{"formula": "ZnGa5O8", "sg": "F-43m", "xc": "r2SCAN", "remark": "metallic, and in good metals electrons carry most of the heat", "bulk over shear modulus": 2.67, "longitudinal sound speed [km/s]": 6.84, "transverse sound speed [km/s]": 3.42, "mean sound speed [km/s]": 3.83, "Debye temperature [K]": 519, "minimum lattice thermal conductivity [W/(m K)]": 1.6}
{"formula": "MgHfCoRh", "sg": "F-43m", "xc": "r2SCAN", "plasma frequency [eV]": 4.11, "rms Fermi velocity [×10⁵ m/s]": 5.10, "resistivity times mean free path [×10⁻¹⁶ Ω m²]": 16.4}
{"formula": "Ti2WAl", "sg": "Fm-3m", "xc": "r2SCAN", "volume [Å³/atom]": 15.9}
{"formula": "Y3RhPt2Zn3", "sg": "P-62m", "xc": "r2SCAN", "states at the Fermi level [per eV per atom]": 0.58}
{"formula": "Ca8CuIn2", "sg": "C2/m", "xc": "r2SCAN", "quadrupole coupling size (In) [MHz]": 153, "highest NQR line (In) [MHz]": 25.1}
{"formula": "BaSr2InN", "sg": "P4/mmm", "xc": "r2SCAN+rVV10", "electrons per atom (filled shells, Ba 5p)": 5.9, "band centre from the Fermi level (filled shells, Ba 5p) [eV]": -13.37, "electrons per atom (filled shells, In 5s)": 1.7, "band centre from the Fermi level (filled shells, In 5s) [eV]": -4.96, "electrons per atom (filled shells, In 5p)": 3.0, "band centre from the Fermi level (filled shells, In 5p) [eV]": -0.80}
{"formula": "SrBiO3", "sg": "R-3", "xc": "r2SCAN", "volume [Å³/atom]": 16.6, "measured": "SrBiO3 (P21/c): volume = 15.38 Å³/atom (diffraction)"}
{"formula": "Ba6SrMg2", "sg": "C2/m", "xc": "r2SCAN", "net moment [μB/atom]": 0.00}
{"formula": "Ca3Zn2Sn", "sg": "Cmmm", "case": "Sn-119 Moessbauer spectrometry", "xc": "r2SCAN", "isomer shift against CaSnO3 or SnO2 (Sn) [mm/s]": 2.13, "quadrupole splitting (Sn) [mm/s]": -0.65, "field gradient Vzz (Sn) [×10²¹ V/m²]": 7.53, "field gradient's asymmetry (Sn)": 0.48}
{"formula": "Ag6W3O8(TeO3)4", "sg": "C2/c", "xc": "r2SCAN", "energy above hull [meV/atom]": 10, "cohesive energy [eV/atom]": 4.54, "density [g/cm³]": 7.05, "formation energy with spin-orbit coupling [eV/atom]": -1.280}
{"formula": "Ca2In", "sg": "Pnma", "xc": "r2SCAN", "mean Bader basin volume (Ca) [Å³]": 17.8, "mean Bader basin volume (In) [Å³]": 60.8}
{"formula": "AgNb4S8", "sg": "R3m", "xc": "r2SCAN+rVV10", "volume [Å³/atom]": 19.1}
{"formula": "C9H7AgN2", "sg": "P2_1", "xc": "r2SCAN+rVV10", "elastic constant (C46) [GPa]": 0.2}
{"formula": "Sr2Ca4Bi3F2", "sg": "I4/mmm", "xc": "r2SCAN+rVV10", "interband ε2 (0.5 eV)": 9.7, "interband ε2 (0.75 eV)": 4.0, "interband ε2 (1 eV)": 4.2, "interband ε2 (1.25 eV)": 4.6, "interband ε2 (1.5 eV)": 1.8, "interband ε2 (2 eV)": 1.1}
{"formula": "ScIrGe2", "sg": "Immm", "xc": "r2SCAN", "states at the Fermi level per eV per atom of its element (Sc 3d)": 0.53, "states at the Fermi level per eV per atom of its element (Ir 5d)": 0.31, "states at the Fermi level per eV per atom of its element (Ge 4s)": 0.021, "states at the Fermi level per eV per atom of its element (Ge 4p)": 0.19}
{"formula": "Au3InBi", "sg": "P2_1/m", "xc": "r2SCAN", "states at the Fermi level per eV per atom of its element (Au 5d)": 0.089, "states at the Fermi level per eV per atom of its element (In 5s)": 0.11, "states at the Fermi level per eV per atom of its element (In 5p)": 0.42, "states at the Fermi level per eV per atom of its element (Bi 6s)": 0.035, "states at the Fermi level per eV per atom of its element (Bi 6p)": 0.61}